First-principles data

Crystal  Symmetry  Case  Theory  Remark  Result  observed
lithium bromide  I4/mmm, #139  with the lattice vectors of LiCl  LDA  without LO-TO splitting  top zone-centre optical mode 396 1/cm  LiBr (Fm-3m): highest zone-centre phonon = 170 cm⁻¹ (film, far-infrared transmission)
Zn2HgSeTe2  I-4m2, #119  -  PBEsol  -  compression modulus 51 GPa  -
Pt3NiAl4  R3, #146  uniaxial strain ∥ [1-100]: +2%  PBEsol  doubtful  average DOS within approximately ±0.2 eV of the Fermi level 0.195 states/eV per atom  -
Ir2Cu  I4/mcm, #140  +2% (001) biaxial strain  PET-OMAD-S (machine-learned potential)  -  total energy per atom referenced to zero strain 13.23 meV per atom; ⟨σ∥⟩ (tension positive) 7.829 GPa  -